| compound | symmetry | case | expt. | functional | calculated smallest valence-to-conduction band gap at the same k-point [eV] |
|---|---|---|---|---|---|
| trigonal TiGeSi2O8 | #156 | - | - | hybrid DFT (HSE06) | 6.290 |
| rhombohedral ordered Mg0.5Cd0.5Sn0.5Ge0.5O3 | #146 | +2% uniaxial strain along [1-100], other dimensions held | - | HSE06@PBE | 3.033 |
| monoclinic LiAgF4 | #14 | +3% uniaxial strain along [100] | - | PBE0@PBE | 4.536 |
| rhombohedral ordered RbCl0.5I0.5 | #166 | - | - | DFT (PBE) | 4.039 |
| 4H-lead iodide | - | - | PbI2 (P63mc): band gap = 2.39 eV (film, differential reflectance) | GW (G₀W₀@PBE) | 3.110 |
| SnGeO4 | P-421m | - | - | HSE06@PBE | 2.382 |
| cubic sodium iodide | #225 | - | band gap = 5.9 eV | HSE06@PBE | 4.575 |
| monoclinic ordered In0.25Ga0.5Al0.25P | #6 | on the lattice of InGa2AlAs4 | - | DFT (r2SCAN) | 0.811 |
| trigonal ordered Sc0.5Al0.5N | #156 | - | - | DFT (PBEsol) | 3.086 |
| Al2PSb | R3m | -3% uniaxial strain along [0001] | - | GLLB-SC | 1.286 |
| trigonal PbSi5C5Sn | #143 | on the lattice of GeSi5C5Sn | - | DFT (PBE) | 1.402 |
| PbZrBr6 | - | two-dimensional (2D) nanosheet, -3% biaxial strain in its plane | - | HSE06@PBE | 3.968 |